Computed values

When trigonal Ti3S2Se3Te in P3m1 (shear strain of +1.8% between the [11-20] and [1-100] directions) is calculated with MS-PBEl, the calculated Eg is 0.00 eV.

We ran MS-PBEl on orthorhombic Zr3VN2 in Amm2 and found that its DOS within ~0.2 eV of EF is 0.538 states/eV per atom.

We ran SCAN+rVV10 on orthorhombic Al3GaC2O2 in Fmm2 ([010] axis strained uniaxially by +1.6%) and found that its calculated Eg is 1.38 eV.

When 4H-Ag in P63/mmc ((0001) biaxial strain, ε = +1%) is calculated with optB88-vdW, the calculated Eg is 0.00 eV. Measurements on unstrained Ag (Fm-3m) find a band gap of 0 eV (a metal, no gap).

We ran AK13 on tetragonal RbKCdO2 in I4mm and found that its mean electronic dielectric constant ε∞ is 2.760 and its zero-frequency electronic refractive index (directional average) is 1.661.

When orthorhombic Sc2AlN3 in Immm is calculated with DFT-PBEsol (remark: without LO-TO splitting), the highest Γ-point phonon frequency is 624 cm⁻¹.

We ran DFT-PBEsol on ScInN2 in Cm and found that its mean atomic volume is 14.7 A^3/atom.

We ran DFT-r2SCAN on hexagonal ReOs7 in P-6m2 and found that its mean atomic volume is 14.1 A^3/atom.

When trigonal GaAl3N2As2 in P3m1 is calculated with RPA@r²SCAN, the formation energy from the elements is -0.49 eV/atom.

When trigonal La3LuS6 in P3m1 is calculated with DFT-r2SCAN (remark: without LO-TO splitting), the highest Γ-point phonon frequency is 292 cm⁻¹.

We ran DFT-r2SCAN on MgY2In in Fm-3m and found that its mean atomic volume is 26.6 A^3/atom.

We ran DFT-r2SCAN on trigonal NaCaYF6 in P3 and found that its static k value is 8.3.

We ran HSE06+D3 on rhombohedral BaSeSO6 in R3 (biaxially strained by +1.6% in the (0001) plane, cell otherwise fixed) (remark: doubtful: a control may not isolate what it is meant to, or may not be quite as described) and found that its calculated Eg is 5.53 eV.

We ran revTPSS on cubic HfCu4Zn in F-43m and found that its formation energy from the elements is -0.16 eV/atom.

We ran DFT-PBEsol on β-HgS in F-43m (+1% [001] uniaxial strain, lateral dimensions fixed) (remark: without LO-TO splitting) and found that its highest Γ-point phonon frequency is 174 cm⁻¹. As measured, HgS (F-43m) has a highest zone-centre phonon of 177 cm⁻¹ (film, optical spectra).

When tetragonal InGaAl2N4 in P-42m ((110) biaxial strain, ε = +1.6%) is calculated with DFT-PBEsol, the mean atomic volume is 12.1 A^3/atom.